Simulation summary

CsKSi2 (P23) | DD-r²SCANH with spin-orbit coupling | calculated E<sub>gap</sub> 2.18 eV
Ti<sub>2</sub>Cu<sub>2</sub>GeSi (Pmn2<sub>1</sub>, no. 31) | r²SCAN | E<sub>form</sub> -0.52 eV per atom
Na<sub>2</sub>Fe<sub>3</sub>O<sub>6</sub> (C2/m, no. 12) | r²SCAN+U+rVV10 | density ρ 4.12 g/cc | formation energy ΔE<sub>cp</sub> relative to the most competing phases 55 meV/atom
TlSmS<sub>2</sub> (R-3m, no. 166) | r²SCAN+rVV10, without spin-orbit coupling, over all directions | CBM effective mass 0.86 m_e
La<sub>5</sub>Zn<sub>3</sub>P<sub>3</sub>O<sub>5</sub>Br<sub>2</sub> (P4/nmm, no. 129) | r²SCAN+rVV10 | density ρ 5.91 g/cc | formation energy ΔE<sub>cp</sub> relative to the most competing phases 4 meV/atom | cohesive energy E<sub>c</sub> 5.52 eV per atom
K<sub>3</sub>TlPt<sub>2</sub>Te<sub>4</sub> (C2, no. 5) | the study of doping limits (r²SCAN+rVV10, against HSE06's band edges) | E<sub>C</sub> − E<sub>F</sub> at the n-type doping limit 0.10 eV
Ba<sub>3</sub>Si<sub>4</sub>S (I4/mcm, no. 140) | HSE06 with spin-orbit coupling | ΔE<sub>g</sub> (smallest vertical gap minus band gap, HSE06 with SOC) 0.00 eV | HSE06 band gap reduction due to spin-orbit coupling 0.00 eV
WO<sub>2</sub>F<sub>2</sub> (001) (P-1, no. 2) | r²SCAN+rVV10 | valence band maximum below the vacuum level 9.90 eV
CaO2 (I4/mcm) | r²SCAN+rVV10 | modulus of rigidity 67 GPa | E 170 GPa
beta-BiNbO<sub>4</sub> | r²SCAN | calculated E<sub>gap</sub> 3.03 eV [experiment: optical gap = 3.36 eV (at an unstated temperature, by diffuse reflectance, on a polycrystal)]
ZrTaIr<sub>2</sub>SnSb (112) (P-4m2, no. 115) | r²SCAN | surface formation energy 1.99 J m-2
Mg<sub>2</sub>Si<sub>2</sub>AsP<sub>3</sub> (C2, no. 5) | r²SCAN (remark: no self-trapped carrier was found) | stabilisation energy of the self-trapped hole relative to the delocalised hole 0.00 eV
BeGaAlSiN4 (I-4), (110) surface | r²SCAN | surface formation energy 3.34 J m-2
GaAl3Sb2As2 (C2) | HSE06 with spin-orbit coupling | ΔE<sub>g</sub> (smallest vertical gap minus band gap, HSE06 with SOC) 0.06 eV | HSE06 band gap reduction due to spin-orbit coupling 0.15 eV
Na3ScCl6 (C2/m), no spin | r²SCAN+rVV10 | calculated minimum direct band gap 4.31 eV
MgTa<sub>2</sub>O<sub>6</sub> (P321, no. 150) | r²SCAN | E<sub>form</sub> -3.10 eV per atom
NaB<sub>3</sub>C<sub>2</sub>N<sub>2</sub> (P-6, no. 174) | r²SCAN | net magnetization 0.00 μ_B/atom
Zr<sub>16</sub>Al<sub>4</sub>C<sub>13</sub>S<sub>7</sub> (P3m1, no. 156) | r²SCAN | E<sub>form</sub> -1.18 eV per atom
Sc<sub>4</sub>Cu<sub>7</sub>Be (P-3m1, no. 164) | r²SCAN | modulus of rigidity 51 GPa | E 132 GPa
Li<sub>4</sub>CaMg<sub>2</sub>Ge<sub>2</sub>N<sub>6</sub> (001) (P-1, no. 2) | r²SCAN | valence band maximum below the vacuum level 3.87 eV
Ca2ScSbN4 (P4122) | r²SCAN+rVV10 | volume per atom 12.7 Å^3/atom
Hf<sub>2</sub>In<sub>4</sub>Sn (100) (P4/mbm, no. 127) | GGA-PBEsol | surface formation energy 1.19 J m-2
InPaO<sub>4</sub> (P2/c, no. 13) | r²SCAN | density ρ 8.83 g/cc | formation energy ΔE<sub>cp</sub> relative to the most competing phases 7 meV/atom | cohesive energy E<sub>c</sub> 6.33 eV per atom
Al<sub>15</sub>VTe<sub>8</sub>S<sub>16</sub> (Pc, no. 7) | r²SCAN+rVV10 | volume per atom 25.2 Å^3/atom
In<sub>5</sub>Al<sub>3</sub>(BO<sub>3</sub>)<sub>8</sub> (R-3, no. 148), neutral vacancy on the O sublattice | r²SCAN | total magnetic moment difference (cell with one vacancy minus perfect cell) 0.00 μ_B
SrLa<sub>2</sub>Y<sub>5</sub>NiBi<sub>6</sub>S<sub>2</sub> (R3m, no. 160) | r²SCAN+rVV10 | E<sub>form</sub> -1.37 eV per atom
Ba4Zn2O (I4/mmm), (001) surface | r²SCAN (remark: on (001), N next to Ba, H to Ba and Zn) | r2SCAN NH<sub>3</sub>* dissociation barrier 0.97 eV | dissociative adsorption barrier of gas-phase NH<sub>3</sub> (r2SCAN) 0.40 eV | TS energy for NH<sub>3</sub> bond scission calculated with the r2SCAN meta-GGA 0.4 eV
Al<sub>7</sub>Si<sub>28</sub>BC<sub>28</sub>N<sub>8</sub> (P3m1, no. 156) | HSE | density ρ 3.25 g/cc | formation energy ΔE<sub>cp</sub> relative to the most competing phases 37 meV/atom
LaY<sub>8</sub>Al<sub>15</sub>N<sub>24</sub> (P1, no. 1), without spin polarization | r²SCANh | calculated E<sub>gap</sub> 3.22 eV
HgNiF<sub>6</sub> (10-17) (R-3, no. 148) | r²SCAN+rVV10 (remark: about 1.1 eV more on a face of like energy; a learned potential puts a cut that couldn't be used 0.16 J/m² lower) | E<sub>vac</sub> − E<sub>VBM</sub> (semilocal DFT) 9.25 eV | electron affinity (semilocal DFT) 7.41 eV
Mg<sub>3</sub>Ni<sub>20</sub>B<sub>6</sub> (311) (Fm-3m, no. 225), without spin polarization | r²SCAN | surface formation energy 2.45 J m-2
CaCu<sub>2</sub>HfO<sub>4</sub> (Pnnm, no. 58) | r²SCAN | bulk modulus B 129 GPa